{"compound": "orthorhombic Ag3AsS4", "space_group": "Pmn21", "method": "HSE06+D3", "computed E_gap [eV]": 1.73}
{"compound": "monoclinic Sc3TaN4", "space_group": "P2/c", "method": "DFT-r2SCAN", "average volume per atom [Å^3/atom]": 11.0}
{"compound": "NaYGeO4", "space_group": "Pnma", "method": "DFT-r2SCAN", "formation energy [eV/atom]": -2.69}
{"compound": "rhombohedral Y6ZrO12", "space_group": "R-3", "method": "DFT-r2SCAN", "formation energy [eV/atom]": -3.58}
{"compound": "tetragonal Ga4GeSb2Se", "space_group": "I-4", "system": "temperature: 600, bands: hse06, carriers: electrons, doping: 19", "method": "r2SCAN's bands fitted to HSE06's (with spin-orbit coupling)", "band gap used in the calculation (HSE06 with spin-orbit coupling) [eV]": 0.71}
{"compound": "monoclinic Cd(C5H3O2N2)(N3)", "space_group": "P21/c", "method": "r2SCAN+D4", "magnetic moment [Bohr magnetons per atom]": 0.00}
{"compound": "orthorhombic ZrNbO4F", "space_group": "P2221", "method": "r2SCAN, static, by perturbation theory", "static SHG d_max (parallel polarizations) [pm/V]": 1.48, "static powder d_eff [pm/V]": 1.084}
{"compound": "spinel Ni2GeO4", "system": "temperature: 300, mass of: Ge, mass: 28.1", "method": "Boltzmann equation in r2SCAN+U, with Ge's mass set to 28.1", "mean phonon Γ/ω at 300 K (r2SCAN+U BTE, atomic mass of one species altered) [%]": 0.90, "relative coherence contribution to the lattice thermal conductivity at 300 K (BTE, r2SCAN+U, mass of one element modified) [%]": 1.00, "relative contribution of four-phonon processes to the scattering of heat-carrying modes at 300 K, from the r²SCAN+U Boltzmann transport equation with the atomic mass of one element modified [%]": 3.0, "phonon mean free path at 50% cumulative lattice thermal conductivity at 300 K (BTE, r2SCAN+U, one element's mass changed) [nm]": 189.7}
{"compound": "monoclinic Ta3Ni7", "space_group": "C2/m", "method": "r2SCAN+rVV10", "magnetic moment [Bohr magnetons per atom]": 0.00}
{"compound": "monoclinic Co3Ni7", "space_group": "C2/m", "method": "r2SCAN, at 300 K with vibrations", "equilibrium volume at 300 K (r2SCAN + phonons) [Å^3/atom]": 10.71}
{"compound": "orthorhombic CdAlSbS", "space_group": "Pmn21", "system": "temperature: 300, grain: 20", "method": "Boltzmann equation in the hybrid HSE06", "average lattice thermal conductivity at 300 K from the Boltzmann transport equation (HSE06) [W/m-K]": 8.16, "phonon thermal conductivity κph in the direction where it is lowest, from the Boltzmann equation with HSE06 at 300 K [W/m-K]": 6.83, "lattice thermal conductivity anisotropy ratio κ_max/κ_min at 300 K (BTE, HSE06)": 1.38, "average phonon linewidth-to-frequency ratio at 300 K from the Boltzmann transport equation with HSE06 [%]": 1.09, "HSE06 BTE fraction of phonon thermal conductivity arising from intermode tunneling at 300 K [%]": 0.61, "directionally averaged HSE06 κL at 300 K with 20 nm grains [W/m-K]": 1.705}
{"compound": "orthorhombic K2Mg3SiP4", "space_group": "C222", "method": "AMSET without the carriers' screening of phonons (r2SCAN's bands fitted to HSE06's, with spin-orbit coupling)", "relative contribution of polar optical phonons to hole scattering in the pure crystal at 900 K [%]": 97, "p-type power factor anisotropy at 900 K (AMSET, best-axis peak over worst-axis value at the same doping)": 1.6, "doping-optimised p-type AMSET power factor along the most favourable axis at 900 K [μW/(cm K²)]": 6.0, "p-type conductivity at p = 10¹⁹ cm⁻³ and 900 K (AMSET) [S/cm]": 4, "μh (p = 10¹⁹ cm⁻³, 900 K, AMSET) [cm²/(V s)]": 3}
{"compound": "KHf3Te6", "space_group": "C2/m", "method": "r2SCAN, from the Fermi surface", "mean free-carrier plasma frequency ωpl [eV]": 2.45}
{"compound": "orthorhombic Ca3PbSe4", "space_group": "Pmmm", "method": "r2SCAN+rVV10", "lattice contribution to the thermal conductivity along a at 300 K (Boltzmann transport, r2SCAN functional) [W/m-K]": 4.52, "κ_lat,b (300 K, BTE, r2SCAN) [W/m-K]": 6.15, "c-axis lattice thermal conductivity at 300 K from the Boltzmann transport equation with r2SCAN [W/m-K]": 3.98, "Λ50 at 300 K (phonon BTE, r2SCAN) [nm]": 37.0, "κL (avg., isotopically pure, 300 K, r2SCAN-BTE) [W/m-K]": 4.99, "fractional four-phonon contribution to the inverse lifetime of heat-carrying phonons at 300 K from Boltzmann transport theory at the r2SCAN level [%]": 10.5}
{"compound": "rhombohedral Li2AgGa2", "space_group": "R-3m", "method": "DFT-r2SCAN", "G [GPa]": 32, "Young's modulus of elasticity [GPa]": 80}
{"compound": "monoclinic KLi3Te2", "space_group": "C2/m", "method": "DFT-r2SCAN", "K0 [GPa]": 17}
{"compound": "cubic Dy2Sn2O7", "space_group": "Fd-3m", "method": "r2SCAN0", "remark": "4f levels left out", "computed min. direct gap [eV]": 5.93}
{"compound": "tetragonal CdZn4S5", "space_group": "I-4", "system": "temperature: 300", "method": "Boltzmann equation in r2SCAN", "κl,avg (300 K, phonon BTE, r2SCAN) [W/m-K]": 13.68, "lattice thermal conductivity along the least conductive direction at 300 K (r2SCAN) [W/m-K]": 12.8, "anisotropy factor κ_lat(max)/κ_lat(min) at T = 300 K from the BTE with the r2SCAN meta-GGA": 1.10, "r2SCAN BTE mode-averaged phonon linewidth normalized by frequency at 300 K [%]": 1.51, "fractional contribution of intermode tunnelling to κph at T = 300 K from the phonon Boltzmann equation in r2SCAN [%]": 1.10}
{"compound": "Ba2CdTe3", "space_group": "Pnma", "system": "temperature: 600", "method": "Boltzmann equation in r2SCAN+rVV10", "r2SCAN BTE mode-averaged phonon linewidth normalized by frequency at 600 K [%]": 5.02}
{"compound": "Zr2AlC MAX phase (10-10)", "space_group": "P63/mmc", "method": "DFT-r2SCAN", "specific surface energy [J/m2]": 1.72}
{"compound": "MgCd2S3", "space_group": "Cmc21", "method": "r2SCAN+rVV10", "formation energy [eV/atom]": -1.08}
{"compound": "HfZr2N4", "space_group": "Cmcm", "method": "r2SCAN+rVV10", "density ρ [g/cm3]": 8.19, "ΔE vs. competing phases [meV/atom]": 58, "atomization energy per atom [eV/atom]": 7.25}
{"compound": "Li5AsSe4Br2", "space_group": "Amm2", "method": "DFT-r2SCAN", "computed EP at the smallest direct gap [eV]": 0.00}
{"compound": "hexagonal Ta2AuAl3", "space_group": "P63/mmc", "method": "DFT-PBEsol", "G [GPa]": 106, "Young's modulus of elasticity [GPa]": 265}
{"compound": "Sc3SeS2", "space_group": "Immm", "method": "DFT-PBEsol", "magnetic moment [Bohr magnetons per atom]": 0.00}
{"compound": "PbPdBr6", "space_group": "C2/c", "system": "(111) surface", "method": "DFT-r2SCAN", "specific surface energy [J/m2]": 0.12}
{"compound": "Pd4AuBi", "space_group": "C2/m", "method": "DFT-r2SCAN", "G [GPa]": 29, "Young's modulus of elasticity [GPa]": 82}
{"compound": "monoclinic Li4Cr5Ti3O16", "space_group": "P2/m", "method": "r2SCAN+U", "G [GPa]": 78, "Young's modulus of elasticity [GPa]": 197}
{"compound": "orthorhombic Sr3Au11", "space_group": "Immm", "method": "DFT-r2SCAN", "G [GPa]": 21, "Young's modulus of elasticity [GPa]": 58}
{"compound": "orthorhombic ZnInAsSe", "space_group": "Pmn21", "method": "r2SCAN+rVV10", "G [GPa]": 28, "Young's modulus of elasticity [GPa]": 74}
{"compound": "trigonal Mg2In2Se4S", "space_group": "P-3m1", "method": "DFT-r2SCAN", "density ρ [g/cm3]": 4.53, "ΔE vs. competing phases [meV/atom]": 40, "atomization energy per atom [eV/atom]": 3.42}
{"compound": "Heusler Co2VAl", "expt.": "ordered moment = 0.92 μB (for Co), saturation moment per atom = 0.412 μB (L2_1/B2, partial B2 disorder)", "method": "DFT-r2SCAN", "largest local moment [μ_B]": 1.12, "μ0M [T]": 0.50, "absolute value of the spin polarization at EF [%]": 100, "energy advantage of parallel spin alignment over the best alternative arrangement [meV per magnetic atom]": 99}